DFT results

Within DFT-r2SCAN, copper zinc tin sulfide in I4̄2m is found to have a computed maximum bandgap in the neighbourhood of the Fermi energy of 0.365 eV and a computed electronic gap between occupied and empty levels of 0.365 eV. Al_In⁰ (next to 2 As and 2 P) in In₃Al₃P₂As₄ in C222 (supercell size: 24 atoms) was studied in PBEsol+D3, where its computed maximum bandgap in the neighbourhood of the Fermi energy equals 1.204 eV and its computed electronic gap between occupied and empty levels equals 1.204 eV. Within DFT-PBEsol, Zr_Sc (site 3 of 4) in ordered Sc₀.₆₂₅In₀.₃₇₅N in P2/m (1-in-10 replacement) is found to have a computed maximum bandgap in the neighbourhood of the Fermi energy of 1.052 eV and a computed electronic gap between occupied and empty levels of 0.000 eV. Within SCAN+rVV10, As_S (next to 1 Ag, 2 Y and 1 Zr) in YAgZrS₄ in Imma (1-in-16 replacement) is found to have a computed maximum bandgap in the neighbourhood of the Fermi energy of 0.395 eV and a computed electronic gap between occupied and empty levels of 0.000 eV. TaVO5 in P4/n was studied in DFT-HSE06, where its computed maximum bandgap in the neighbourhood of the Fermi energy equals 3.324 eV and its computed electronic gap between occupied and empty levels equals 3.324 eV. Cd₃ZnS₂Se₂ in Cmm2 was studied in DFT-HSE06, where its computed maximum bandgap in the neighbourhood of the Fermi energy equals 1.865 eV and its computed electronic gap between occupied and empty levels equals 1.865 eV. Ga_Al⁰ (site 3 of 3) in InGa₂Al₃Sb₆ in Pm (supercell size: 48 atoms) was studied in DFT-HSE06, where its computed maximum bandgap in the neighbourhood of the Fermi energy equals 1.183 eV and its computed electronic gap between occupied and empty levels equals 1.183 eV. W substituting for Ge (site 2 of 2) in 4H-Ge in P63/mmc (1 in 32) was studied in mBEEF, where its computed maximum bandgap in the neighbourhood of the Fermi energy equals 0.211 eV and its computed electronic gap between occupied and empty levels equals 0.211 eV. V_Te⁰ (next to 1 Cd and 3 Zn) in Cd₃Zn₃S₄Te₂ in Cm (supercell size: 36 atoms) was studied in DFT-HSE06, where its computed maximum bandgap in the neighbourhood of the Fermi energy equals 1.560 eV and its computed electronic gap between occupied and empty levels equals 1.560 eV. A substitutional vanadium impurity at the cadmium site in wurtz-stannite Cu₂CdSiS₄ (1-in-4 replacement) was studied in DD-RSH-CAM, where its computed maximum bandgap in the neighbourhood of the Fermi energy equals 2.754 eV, its computed electronic gap between occupied and empty levels equals 2.754 eV, its cell spin magnetic moment equals 3 Bohr magnetons and its highest spin moment of any atom equals 2.582 Bohr magnetons. When undoped Cu2CdSiS4 (orthorhombic, Pmn21) is measured, the band gap is 2.45 eV. A substitutional vanadium impurity at the tin site in wurtzite-stannite Ag₂HgSnSe₄ (1-in-4 replacement) was studied in SCAN0, where its computed maximum bandgap in the neighbourhood of the Fermi energy equals 1.659 eV, its computed electronic gap between occupied and empty levels equals 1.659 eV, its cell spin magnetic moment equals 1 Bohr magnetons and its highest spin moment of any atom equals 1.366 Bohr magnetons. V_O⁰ in TlSbO₃ in R3̄ (supercell size: 30 atoms) was studied in TM, where its computed maximum bandgap in the neighbourhood of the Fermi energy equals 1.568 eV and its computed electronic gap between occupied and empty levels equals 1.568 eV. Nb_Cd in cadmium indate in I4₁/amd (1-in-4 replacement) was studied in SG4, where its computed maximum bandgap in the neighbourhood of the Fermi energy equals 0.811 eV and its computed electronic gap between occupied and empty levels equals 0.000 eV. Cl_S (next to 2 Cu) in CsCuBi₂S₄ in Cmcm (Cl doping level: 6.25%) was studied in GAM, where its computed maximum bandgap in the neighbourhood of the Fermi energy equals 0.776 eV and its computed electronic gap between occupied and empty levels equals 0.000 eV. Within DFT-HSE06, As_Te (next to 2 Cd and 2 Zn) in Cd₃ZnS₂Te₂ in Pmm2 (1-in-8 replacement) is found to have a computed maximum bandgap in the neighbourhood of the Fermi energy of 1.080 eV and a computed electronic gap between occupied and empty levels of 0.000 eV. Within DFT-HSE06, ordered ZnS₀.₅Te₀.₅ in Cm is found to have a computed maximum bandgap in the neighbourhood of the Fermi energy of 1.236 eV and a computed electronic gap between occupied and empty levels of 1.236 eV. As measured, ZnS0.5Te0.5 (alloy) has a band gap of 2.36 eV. S_Te (site 2 of 5) in SnGe₇Se₃Te₅ in Pm (1-in-10 replacement) was studied in DFT-HSE06, where its computed maximum bandgap in the neighbourhood of the Fermi energy equals 0.439 eV and its computed electronic gap between occupied and empty levels equals 0.439 eV. Cl_Pd⁰ in PdSe₆Cl₂ in P2₁/c (supercell size: 36 atoms) was studied in PBE0-1/3 (remark: doubtful), where its computed maximum bandgap in the neighbourhood of the Fermi energy equals 1.562 eV. Ba substituting for K in RbKHgTe in F-43m (1 in 8) was studied in DD-r2SCANH, where its computed maximum bandgap in the neighbourhood of the Fermi energy equals 2.330 eV and its highest spin moment of any atom equals 0.014 Bohr magnetons. Within r2SCAN0, In₆N₅As in P31m is found to have a computed maximum bandgap in the neighbourhood of the Fermi energy of 1.349 eV and a computed electronic gap between occupied and empty levels of 1.349 eV. ordered Si₀.₅Ge₀.₅ in P4₁22 was studied in DFT-HSE06, where its computed maximum bandgap in the neighbourhood of the Fermi energy equals 0.995 eV and its computed electronic gap between occupied and empty levels equals 0.995 eV. Experimentally, Si0.5Ge0.5 (alloy, amorphous) has an optical gap of 1.45 eV (film, hydrogenated a-Si,Ge:H, about 50 at.% Ge, glow discharge, Tauc plot). strontium hafnate in Cmcm was studied in DD-RSH-CAM, where its computed maximum bandgap in the neighbourhood of the Fermi energy equals 7.077 eV and its computed electronic gap between occupied and empty levels equals 7.077 eV. In the lab, SrHfO3 (cubic perovskite, Pm-3m) shows a band gap of 6.1 eV. RbScF₂Cl₂ in P4/mmm was studied in GW (G0W0@r2SCAN), where its computed maximum bandgap in the neighbourhood of the Fermi energy equals 8.648 eV and its computed electronic gap between occupied and empty levels equals 8.648 eV. Within DFT-r2SCAN, Oᵢ⁰ in polonium sulfide in P1 (supercell size: 24 atoms) is found to have a computed maximum bandgap in the neighbourhood of the Fermi energy of 0.589 eV and a computed electronic gap between occupied and empty levels of 0.589 eV. Within DFT-HSE06, V_Mg⁰ (site 2 of 2) in ordered Mg₀.₄Cd₀.₆Te in Cm (supercell size: 30 atoms) is found to have a computed maximum bandgap in the neighbourhood of the Fermi energy of 1.993 eV and a computed electronic gap between occupied and empty levels of 0.000 eV. In experiments on Mg0.4Cd0.6Te (alloy, F-43m), the band gap is 2.35 eV (film, 5 K). Rb₂PuCl₆ in P3̄m1 was studied in B3LYP (remark: doubtful), where its computed maximum bandgap in the neighbourhood of the Fermi energy equals 3.135 eV. AgBi₃O₄Br₂ in Amm2 was studied in DFT-HSE06, where its computed maximum bandgap in the neighbourhood of the Fermi energy equals 3.010 eV and its computed electronic gap between occupied and empty levels equals 3.010 eV. Sb_Se (next to 3 Mg and 3 Pb) in MgPb₃Se₂Te₂ in R3m (1-in-8 replacement) was studied in DFT-HSE06, where its computed maximum bandgap in the neighbourhood of the Fermi energy equals 0.746 eV and its computed electronic gap between occupied and empty levels equals 0.000 eV. A neutral Cd vacancy (site 4 of 5) in Cd5ZnSe4Te2 in Cm (36-atom cell) was studied in DFT-HSE06, where its computed maximum bandgap in the neighbourhood of the Fermi energy equals 1.525 eV and its computed electronic gap between occupied and empty levels equals 0.000 eV. K_Sr (10-fold site) in Sr₃AlO₄F in I4/mcm (1-in-12 replacement) was studied in DFT-HSE06, where its computed maximum bandgap in the neighbourhood of the Fermi energy equals 5.514 eV, its computed electronic gap between occupied and empty levels equals 0.000 eV, its cell spin magnetic moment equals 1 Bohr magnetons and its highest spin moment of any atom equals 0.091 Bohr magnetons. Se_O (5-fold site) in orthorhombic barium plumbate (1-in-18 replacement) was studied in HISS, where its computed maximum bandgap in the neighbourhood of the Fermi energy equals 0.760 eV and its computed electronic gap between occupied and empty levels equals 0.760 eV. Within DFT-HSE06, Ga_Pd in Cs₂PdTe₂ in Pbam (1-in-8 replacement) is found to have a computed maximum bandgap in the neighbourhood of the Fermi energy of 1.579 eV and a computed electronic gap between occupied and empty levels of 0.000 eV.